NbO2 in I41/amd, +0.5% uniaxial strain along [110]
functional: DFT (r2SCAN)
volume: 12 Å³/atom
experiment: unstrained NbO2 (I41/a): volume 11.72 Å³/atom (diffraction)

trilithium bismuthide (Li3Bi) in P63/mmc, -0.8% uniaxial deformation along [0001]
functional: PET-OMat-S (machine-learned potential)
energy relative to the unstrained cell: 0.275 meV/atom
uniaxial stress, positive in tension: -0.538 GPa